According to TM, In3B2SbAs4 in Imm2 has a theoretical Eg of 0.0 eV.
According to HSE06+D3(BJ), C16H10HgN4O2 in P-1 (remark: doubtful: the cell isn't fully relaxed) has a theoretical Eg of 2.9 eV.
According to r²SCAN, CdHg4S2Se3 in Imm2 has a theoretical Eg of 0.0 eV.
At the M11 level, Al5P2As2Sb in C2 (lattice parameters set to Ga5P2As2Sb values) shows a theoretical Eg of 5.9 eV.
At the DD-r2SCANH level, Sc2GeO5 in C2/c (-2% [010] uniaxial strain) shows a theoretical Eg of 7.6 eV.
At the DFT-LDA level, D0c AlPt3 shows a theoretical Eg of 0.0 eV.
According to GW (G₀W₀@r2SCAN), Nb2TaBa4LiO12 in I4/mmm has a theoretical Eg of 4.2 eV.
At the GGA-PBEsol level, MoPO5 in C2/c shows a theoretical Eg of 0.0 eV.
According to GGA-PBEsol, monoclinic perovskite bismuth manganese trioxide in C2/c (NSP calculation) has a theoretical Eg of 0.0 eV. Experimentally, BiMnO3 (monoclinic distorted perovskite, C2/c) has a band gap of 0.9 eV (powder, soft X-ray emission and absorption).
According to HSE, KSeO4 in P-1 (+0.75% [100] uniaxial strain) has a theoretical Eg of 5.7 eV.
According to r2SCAN+rVV10, MoV2Se4Te2 in P3m1 (lattice parameters set to Ta2MoSe4Te2 values) has a theoretical Eg of 0.0 eV.
According to HSE06+D3(BJ), Sn2HfTe6 in C2/m (-1.5% [001] uniaxial strain) has a theoretical Eg of 0.0 eV.
According to HSE, AlGaSc2N4 in I-4 (-1.5% [110] uniaxial strain) has a theoretical Eg of 4.0 eV.
According to r²SCAN, Nb4W2CoNi in R-3m (+1% biaxial strain in the (0001) plane) has a theoretical Eg of 0.0 eV.
At the GGA-PBEsol level, CsAgGeF6 in P312 shows a theoretical Eg of 2.8 eV.
According to HSE, MnMg7O8 in P4/mmm (+1% [110] uniaxial strain) has a theoretical Eg of 2.4 eV.